First-principles data

formula, space group, case, lab value, functional, average volume per atom [Å³ per atom]
SnAlBa, "P-6m2, No. 187", -, -, DFT-PBEsol, 31
HgBr, "Fm-3m, No. 225", -, HgBr (I4/mmm): volume = 30.00 Å³/atom (diffraction), rev-vdW-DF2, 29
W2NbTaO8, "Cmm2, No. 35", -, -, DFT-PBEsol, 11
B3AsSb2, "I-4m2, No. 119", -, -, DFT-r2SCAN, 17
NiAg2LuO4, "C2/m, No. 12", -, -, DFT-PBE, 14
Sn3Si5, "P-43m, No. 215", -, -, DFT (LDA), 24
AlAgSSe, "Cc, No. 9", under biaxial strain of -0.75% in the (010) plane, -, DFT-PBE, 23
Ni3CoSi8, "R-3m, No. 166", uniaxial strain ∥ [100]: +2%, -, CHGNet 0.3.0 (machine-learned potential), 13
MoTiSi2, "Pmc21, No. 26", under biaxial strain of +2.25% in the (100) plane, -, optB88-vdW, 15
IrTi3Si4, "Pm, No. 6", -, -, PET-OMat-S (machine-learned potential), 15
cubic perovskite SnPbO3, "Pm-3m, No. 221", relaxed from Pmmm, SnPbO3 (Fd-3m): volume = 15.39 Å³/atom (diffraction), DFT (LDA), 13
Hf2PbBaO6, "P4/mmm, No. 123", under biaxial strain of +0.8% in the (001) plane, -, SevenNet-0 (machine-learned potential), 15
TiZrPb2O6, "Pmm2, No. 25", -, -, DFT-PBEsol, 14
IrLiCs2C6N6, "Fm-3m, No. 225", under biaxial strain of +3.6% in the (001) plane, unstrained IrLiCs2C6N6 (Fm-3m): volume = 19.25 Å³/atom (diffraction), DFT-PBEsol, 20
delta′-NbN, -, "initial space group P63/mmc, form 2", volume = 10.55 Å³/atom (diffraction), DFT-PBE, 11
SnO2, "I4/m, No. 87", uniaxial strain ∥ [001]: -0.8%, unstrained SnO2 (P42/mnm): volume = 11.92 Å³/atom (diffraction), vdW-DF-cx, 16